First-principles data

BaSnP2O8 (space group P-3m1, No. 164)
functional: PET-OMat-S (machine-learned potential)
G_VRH: 35.05 GPa
VRH-averaged elastic modulus E: 89.80 GPa
elastic constant C11: 162.4 GPa
elastic constant C12: 76.16 GPa
elastic constant C13: 30.71 GPa
elastic constant C33: 77.83 GPa

ferroelectric lithium tantalate (space group R3c, No. 161)
functional: DFT-LDA
G_VRH: 94.65 GPa
VRH-averaged elastic modulus E: 231.8 GPa
elastic constant C11: 248.6 GPa
elastic constant C12: 57.95 GPa
elastic constant C13: 93.60 GPa
observed: shear modulus = 92.02 GPa (trigonal, 298 K, Hill average of single-crystal elastic constants), Young's modulus = 200 GPa (approximate value), C11 = 233 GPa (296 K, ultrasonic velocities), C12 = 47 GPa (single crystal, 298 K), C13 = 80 GPa (trigonal, single crystal, 293 K, ultrasonic)

zirconium silicate (space group I-4m2, No. 119)
functional: DFT (PBEsol)
G_VRH: 63.31 GPa
VRH-averaged elastic modulus E: 171.9 GPa
elastic constant C11: 324.5 GPa
elastic constant C12: 120.2 GPa
elastic constant C13: 151.1 GPa
observed: ZrSiO4 (zircon, I41/amd): shear modulus = 109 GPa (single crystal, 298 K, isotropic average, nonmetamict), Young's modulus = 165 GPa (ceramic, 298 K)

TaNb3As2P2 (space group Pmm2, No. 25)
functional: PET-MAD-S 1.6 (machine-learned potential)
G_VRH: 96.15 GPa
VRH-averaged elastic modulus E: 241.0 GPa
Poisson's ratio ν_H in the Hill approximation: 0.253
longitudinal wave velocity of the polycrystalline aggregate: 5.909 km s⁻¹
aggregate shear-wave velocity V_S: 3.397 km s⁻¹
Θ_D (elastic): 439.2 K